Crystal; Symmetry; Case; Method; Remark; Highest optical phonon frequency at Γ [cm-1]; expt.
PdGa₂; I4/mcm, no. 140; -; GGA-PBE; without LO-TO splitting; 233; -
Sc3TaO7; C2221; -; MACE-MPA-0+D3(BJ) (machine-learned potential); without LO-TO splitting; 935; -
GeSi₂; C2/m, no. 12; under uniaxial strain of +2.4% in the [100] direction; GGA-PBEsol; without LO-TO splitting; 484; -
CsSnClI₂; Pmmm, no. 47; -; PBE+D3(BJ); without LO-TO splitting; 120; -
SnO; -; ultrathin sheet, in-plane strain: +1%, biaxial; GGA-PBE; without LO-TO splitting; 497; -
ordered In₀.₅Al₀.₅Sb; P3m1, no. 156; under uniaxial strain of +1% in the [11-20] direction; LDA; without LO-TO splitting; 311; -
Nd2MnO4; I4/mmm; -; SevenNet-0 (machine-learned potential); "doubtful: it relaxed to a cell whose proportions differ from the given one's by over 8%; without LO-TO splitting"; 459; -
ordered Zr₀.₅Ti₀.₅O₂; I-4m2, no. 119; (001) plane strained biaxially by +4.5%; GGA-PBE; without LO-TO splitting; 562; unstrained Zr0.5Ti0.5O2 (alloy, Pbcn): highest zone-centre phonon 799 cm⁻¹ (Raman spectroscopy)